Simulation summary

In₃Se₂S (P3m1, #156) / PET-OMat-S+D3(BJ) (machine-learned potential) / isotropic shear modulus μ (Hill approximation) 12.77 GPa / Hill-averaged Young's modulus 32.70 GPa / elastic modulus C11 65.97 GPa / elastic modulus C12 21.58 GPa / elastic modulus C13 12.07 GPa / elastic modulus C33 26.23 GPa
Mn₅Hg (Cmmm, #65) / GGA-PBEsol / lowest ω_opt(Γ) (< 0 if imaginary) 117.3 1/cm
Pt₂Pd₃Cu (P4/mmm, #123), +1.6% axial strain in the [100] direction / HSE / density of states N(E) averaged over approximately E_F ± 0.2 eV 0.919 states/eV per atom
BaZn₂As₂ (P3̄m1, #164), +2% equibiaxial strain in (0001), other strain components zero / TPSSh / calculated VBM–CBM gap 0.66 eV; vs expt.: unstrained BaZn2As2 (tetragonal ThCr2Si2-type (beta), I4/mmm): band gap = 0.23 eV (ceramic, four-probe dc conductivity)